Task: estimate the DFT (PBEsol) result for the K2AgVCl6(10-10) surface (space group P-3m1) (film thickness 17.8 Å).
Answer: net magnetic moment μ 0.2 Bohr magnetons per atom

Task: estimate the vdW-DF-cx result for a lithium dopant on a platinum site (next to 3 Pt and 3 Te) in Pt2Te3 (space group C2/m) (1/12 substitution) (remark: doubtful: it includes the strain energy of another functional's geometry).
Answer: substitution energy 0.2 eV

Q: What does SCAN+rVV10 give for CaMoSiO5 (space group C2/c)?
A: The maximum site-projected spin moment is 1.738 μB.

Task: estimate the DFT (PBEsol) result for RbKPdBr4 (space group Pmmm) (remark: doubtful).
Answer: calculated widest gap in the density of states around EF 1.484 eV

Task: estimate the DFT (r2SCAN) result for the CdHgZnSe3(010) surface (space group Cm) (film thickness 4.2 Å).
Answer: specific surface energy 0.3 J m⁻²

Q: What does BLYP give for a neutral K vacancy in K2MgCoH6 (space group P-3) (30-atom cell, from the pure elements) (remark: doubtful: it includes the strain energy of another functional's geometry)?
A: The defect formation energy is 0.3 eV.

Task: estimate the HSEsol result for the (0001) surface of Ti3AsSe3 (space group P63/m) (8.8 Å film).
Answer: work function φ 4.5 eV

Task: estimate the hybrid DFT (HSE06) result for Se substituting for Br (site 2 of 2) in Cs5HBr4 (space group Fmmm) (1 in 12) (remark: doubtful).
Answer: net μ_spin per cell 1 μB

Q: What does SCAN+rVV10 give for the alpha-WP2(110) surface (film thickness 8.7 Å)?
A: The density of electronic states g(E) within roughly 0.2 eV on either side of the Fermi level is 0.447 states/eV per atom.

Task: estimate the MS-B86bl result for Pd3B2 (space group R-3c).
Answer: E_form -0.2 eV per atom

Q: What does DFT (r2SCAN) give for neutral manganese on the nickel site (next to 4 Fe, 4 Mn, 2 Ni and 2 Pd) in Mn2Fe4PdNi5 (space group P2/m) (supercell of 24 atoms) (remark: doubtful: it relaxed to a cell whose proportions differ from the given one's by over 8%)?
A: The density of electronic states g(E) within roughly 0.4 eV on either side of the Fermi level is 0.628 states/eV per atom, the spin polarisation in the vicinity of the Fermi level is -54.17 %, the net μ_spin per cell is 50.67 μB and the maximum site-projected spin moment is 3.772 μB.

Q: What does r2SCAN+SOC give for ZrTa3C4 (space group Pmmm)?
A: The density of electronic states g(E) within roughly 0.4 eV on either side of the Fermi level is 0.307 states/eV per atom.

Q: What does DFT (PBEsol) give for a sodium dopant on a calcium site in SrCaGe (space group F-43m) (1/8 substitution) (remark: doubtful: the moment doesn't fit the electron count, so bands are partly filled on this k-mesh)?
A: The calculated widest gap in the density of states around EF is 0.392 eV and the calculated occupied-unoccupied gap is 0.000 eV.

Q: What does SevenNet-0 (machine-learned potential) give for MoRh4Pt4 (space group I4/mmm)?
A: The E_form is -0.2 eV per atom.

Task: estimate the r2SCAN-L result for the HfSnSe2Te2(100) surface (space group C2/m) (film thickness 12.4 Å).
Answer: density of electronic states g(E) within roughly 0.2 eV on either side of the Fermi level 0.263 states/eV per atom

Task: estimate the r2SCAN+rVV10 result for an iron dopant on a cobalt site (next to 6 Co, 3 Cu and 5 Ti) in Ti3Co4Cu (space group R-3m) (1/16 substitution).
Answer: density of electronic states g(E) within roughly 0.4 eV on either side of the Fermi level 0.668 states/eV per atom

Task: estimate the DFT (PBEsol) result for a (100) film of BaAu2InSn (about 9 Å thick, with Pd for the outermost Au).
Answer: work function φ 3.7 eV

Task: estimate the PET-OMat-S (machine-learned potential) result for the AlP(001) surface (space group P42/mnm) (film thickness 3.9 Å).
Answer: specific surface energy 0.7 J m⁻²

Q: What does hybrid DFT (HSE06) give for the GaVO4(110) surface (space group Cmcm) (film thickness 4.6 Å)?
A: The ionization potential is 9.5 eV.

Q: What does hybrid DFT (HSE06) give for Al substituting for Tl in PdTl2Br2Cl4 (space group I4/mmm) (1 in 8)?
A: The calculated occupied-unoccupied gap is 0.965 eV.

Task: estimate the DFT-LDA result for the neutral gallium vacancy (site 3 of 4) in ordered GaP0.5As0.5 (space group Pmc21) (supercell of 32 atoms).
Answer: calculated widest gap in the density of states around EF 0.642 eV and calculated occupied-unoccupied gap 0.000 eV
Experimentally, undoped GaP0.5As0.5 (alloy, F-43m) has a band gap of 2.0 eV (300 K).

Q: What does hybrid DFT (HSE06) give for a (10-10) slab of Mn2AlO6 (thickness ≈ 8 Å, indices referred to the ordered cell, Fe substituted for the outermost Mn) (remark: doubtful)?
A: The conduction band minimum below the vacuum level is 6.7 eV.

Q: What does HSEsol give for a nickel dopant on a tin site in Sn2TiO4 (space group P42/mbc) (1/8 substitution)?
A: The calculated widest gap in the density of states around EF is 1.737 eV, the calculated occupied-unoccupied gap is 1.737 eV, the net μ_spin per cell is 2 μB and the maximum site-projected spin moment is 1.694 μB.
In the lab, undoped Sn2TiO4 (P42/mbc) shows a band gap of 1.5 eV (powder, surface photovoltage spectroscopy).

Task: estimate the DFT (PBEsol) result for Ti6Bi2P (space group P-62m).
Answer: density of electronic states g(E) within roughly 0.2 eV on either side of the Fermi level 0.925 states/eV per atom, Voigt–Reuss–Hill shear modulus 48.27 GPa, E_VRH 127.5 GPa, c11 179.2 GPa, c12 90.03 GPa and c13 95.92 GPa